{"compound": "rhombohedral TlYSe₂", "space_group": "R3̄m", "method": "r²SCAN+rVV10", "maximum phonon wavenumber [cm⁻¹]": 232, "highest zone-center longitudinal optical phonon frequency [cm⁻¹]": 232, "phonon band center [cm⁻¹]": 110, "T_D derived from the average phonon frequency [K]": 211, "widest gap in the phonon density of states [cm⁻¹]": 0, "vibrational zero-point energy [meV per atom]": 20.5}
{"compound": "rhombohedral Sr₂ZnPtO₆", "space_group": "R3̄", "method": "r2SCAN", "remark": "may be too low, without LO-TO splitting", "maximum phonon wavenumber [cm⁻¹]": 711}
{"compound": "LiAlSe2", "space_group": "Pna21", "method": "r2SCAN", "maximum phonon wavenumber [cm⁻¹]": 421, "highest zone-center longitudinal optical phonon frequency [cm⁻¹]": 421, "phonon band center [cm⁻¹]": 226, "T_D derived from the average phonon frequency [K]": 434, "widest gap in the phonon density of states [cm⁻¹]": 87, "vibrational zero-point energy [meV per atom]": 42.1}
{"compound": "tetragonal FeInTeO₆", "space_group": "P4₂nm", "method": "r²SCAN+U", "maximum phonon wavenumber [cm⁻¹]": 774, "phonon band center [cm⁻¹]": 382, "T_D derived from the average phonon frequency [K]": 734, "widest gap in the phonon density of states [cm⁻¹]": 20, "vibrational zero-point energy [meV per atom]": 71.1, "constant-volume specific heat (Cv, 298 K) [J/(g K)]": 0.422}
{"compound": "monoclinic WP₃O₉", "space_group": "Cc", "method": "r²SCAN+U", "maximum phonon wavenumber [cm⁻¹]": 1336, "phonon band center [cm⁻¹]": 532, "T_D derived from the average phonon frequency [K]": 1020, "widest gap in the phonon density of states [cm⁻¹]": 172, "vibrational zero-point energy [meV per atom]": 98.9, "constant-volume specific heat (Cv, 298 K) [J/(g K)]": 0.481}
{"compound": "orthorhombic NbFeAs", "space_group": "Pnma", "method": "r2SCAN", "maximum phonon wavenumber [cm⁻¹]": 296, "phonon band center [cm⁻¹]": 182, "T_D derived from the average phonon frequency [K]": 350, "widest gap in the phonon density of states [cm⁻¹]": 0, "vibrational zero-point energy [meV per atom]": 33.9, "constant-volume specific heat (Cv, 298 K) [J/(g K)]": 0.311}
{"compound": "KLaSi(CN2)4", "space_group": "P21212", "method": "r2SCAN", "maximum phonon wavenumber [cm⁻¹]": 2286, "phonon band center [cm⁻¹]": 594, "T_D derived from the average phonon frequency [K]": 1139, "widest gap in the phonon density of states [cm⁻¹]": 771, "vibrational zero-point energy [meV per atom]": 110.4, "constant-volume specific heat (Cv, 298 K) [J/(g K)]": 0.655}
{"compound": "monoclinic YGaO₃", "space_group": "C2/c", "method": "r2SCAN", "maximum phonon wavenumber [cm⁻¹]": 768, "highest zone-center longitudinal optical phonon frequency [cm⁻¹]": 753, "phonon band center [cm⁻¹]": 350, "T_D derived from the average phonon frequency [K]": 671, "widest gap in the phonon density of states [cm⁻¹]": 27, "vibrational zero-point energy [meV per atom]": 65.0}
{"compound": "BaFe2P2", "space_group": "I4/mmm", "method": "r2SCAN", "remark": "may be too low, without LO-TO splitting", "maximum phonon wavenumber [cm⁻¹]": 355}
{"compound": "cubic GaMo₄Te₄Se₄", "space_group": "F4̄3m", "method": "r2SCAN", "remark": "has imaginary modes; may be too low, without LO-TO splitting", "maximum phonon wavenumber [cm⁻¹]": 328}
{"compound": "monoclinic LiCaAlN₂", "space_group": "P2₁/c", "method": "r2SCAN", "maximum phonon wavenumber [cm⁻¹]": 773, "highest zone-center longitudinal optical phonon frequency [cm⁻¹]": 773, "phonon band center [cm⁻¹]": 418, "T_D derived from the average phonon frequency [K]": 802, "widest gap in the phonon density of states [cm⁻¹]": 0, "vibrational zero-point energy [meV per atom]": 77.7}
{"compound": "cubic Mg₄P₆ON₁₂", "space_group": "I4̄3m", "method": "r2SCAN", "maximum phonon wavenumber [cm⁻¹]": 1178, "highest zone-center longitudinal optical phonon frequency [cm⁻¹]": 1178, "phonon band center [cm⁻¹]": 579, "T_D derived from the average phonon frequency [K]": 1112, "widest gap in the phonon density of states [cm⁻¹]": 33, "vibrational zero-point energy [meV per atom]": 107.8}
{"compound": "β-Cu₂HgI₄", "space_group": "I4̄2m", "method": "r²SCAN+rVV10", "maximum phonon wavenumber [cm⁻¹]": 145, "phonon band center [cm⁻¹]": 90, "T_D derived from the average phonon frequency [K]": 173, "widest gap in the phonon density of states [cm⁻¹]": 23, "vibrational zero-point energy [meV per atom]": 16.7, "constant-volume specific heat (Cv, 298 K) [J/(g K)]": 0.205}
{"compound": "orthorhombic SrY₂O₄", "space_group": "Cmcm", "method": "r2SCAN", "maximum phonon wavenumber [cm⁻¹]": 616, "highest zone-center longitudinal optical phonon frequency [cm⁻¹]": 616, "phonon band center [cm⁻¹]": 287, "T_D derived from the average phonon frequency [K]": 551, "widest gap in the phonon density of states [cm⁻¹]": 0, "vibrational zero-point energy [meV per atom]": 53.5, "lab value": "SrY2O4 (Pnma): Debye temperature = 471 K (polycrystal, 99% dense, from elastic constants, from ultrasonic speeds of sound)"}
{"compound": "Pd8In2Se", "space_group": "P4/mmm", "method": "r2SCAN", "maximum phonon wavenumber [cm⁻¹]": 229, "phonon band center [cm⁻¹]": 130, "T_D derived from the average phonon frequency [K]": 250, "widest gap in the phonon density of states [cm⁻¹]": 0, "vibrational zero-point energy [meV per atom]": 24.2, "constant-volume specific heat (Cv, 298 K) [J/(g K)]": 0.228}
{"compound": "hexagonal delafossite AgFeO₂", "method": "r²SCAN+U", "maximum phonon wavenumber [cm⁻¹]": 665, "phonon band center [cm⁻¹]": 306, "T_D derived from the average phonon frequency [K]": 587, "widest gap in the phonon density of states [cm⁻¹]": 0, "vibrational zero-point energy [meV per atom]": 56.9, "constant-volume specific heat (Cv, 298 K) [J/(g K)]": 0.413}
{"compound": "trigonal K₃U₂ZrO₉", "space_group": "P3m1", "method": "r²SCAN+U", "maximum phonon wavenumber [cm⁻¹]": 836, "highest zone-center longitudinal optical phonon frequency [cm⁻¹]": 826, "phonon band center [cm⁻¹]": 262, "T_D derived from the average phonon frequency [K]": 503, "widest gap in the phonon density of states [cm⁻¹]": 223, "vibrational zero-point energy [meV per atom]": 48.8}
{"compound": "1T-PtTe₂", "method": "r²SCAN+rVV10", "maximum phonon wavenumber [cm⁻¹]": 175, "phonon band center [cm⁻¹]": 123, "T_D derived from the average phonon frequency [K]": 235, "widest gap in the phonon density of states [cm⁻¹]": 0, "vibrational zero-point energy [meV per atom]": 22.8, "constant-volume specific heat (Cv, 298 K) [J/(g K)]": 0.161}
{"compound": "monoclinic Sr₄RhTi₃O₁₂", "space_group": "C2/m", "method": "r2SCAN", "remark": "has imaginary modes; may be too low, without LO-TO splitting", "maximum phonon wavenumber [cm⁻¹]": 838}
{"compound": "trigonal CaZnCoF₆", "space_group": "P3̄1c", "method": "r²SCAN+U", "maximum phonon wavenumber [cm⁻¹]": 494, "highest zone-center longitudinal optical phonon frequency [cm⁻¹]": 494, "phonon band center [cm⁻¹]": 256, "T_D derived from the average phonon frequency [K]": 492, "widest gap in the phonon density of states [cm⁻¹]": 0, "vibrational zero-point energy [meV per atom]": 47.7}
{"compound": "bcc Fe", "space_group": "Im3̄m", "method": "r2SCAN", "maximum phonon wavenumber [cm⁻¹]": 295, "phonon band center [cm⁻¹]": 213, "T_D derived from the average phonon frequency [K]": 408, "widest gap in the phonon density of states [cm⁻¹]": 0, "vibrational zero-point energy [meV per atom]": 39.5, "constant-volume specific heat (Cv, 298 K) [J/(g K)]": 0.407, "lab value": "Debye temperature = 467 K (bulk Fe, approximate value)"}
{"compound": "orthorhombic Nd₂SnS₅", "space_group": "Pbam", "method": "r2SCAN", "remark": "may be too low, without LO-TO splitting", "maximum phonon wavenumber [cm⁻¹]": 343}
{"compound": "ZnAl2Se4", "space_group": "Fd-3m", "method": "r2SCAN", "maximum phonon wavenumber [cm⁻¹]": 387, "highest zone-center longitudinal optical phonon frequency [cm⁻¹]": 386, "phonon band center [cm⁻¹]": 187, "T_D derived from the average phonon frequency [K]": 358, "widest gap in the phonon density of states [cm⁻¹]": 16, "vibrational zero-point energy [meV per atom]": 34.7}
{"compound": "monoclinic Pb(N₃)Cl", "space_group": "P2₁/m", "method": "r2SCAN", "maximum phonon wavenumber [cm⁻¹]": 2185, "highest zone-center longitudinal optical phonon frequency [cm⁻¹]": 2185, "phonon band center [cm⁻¹]": 417, "T_D derived from the average phonon frequency [K]": 800, "widest gap in the phonon density of states [cm⁻¹]": 716, "vibrational zero-point energy [meV per atom]": 77.5}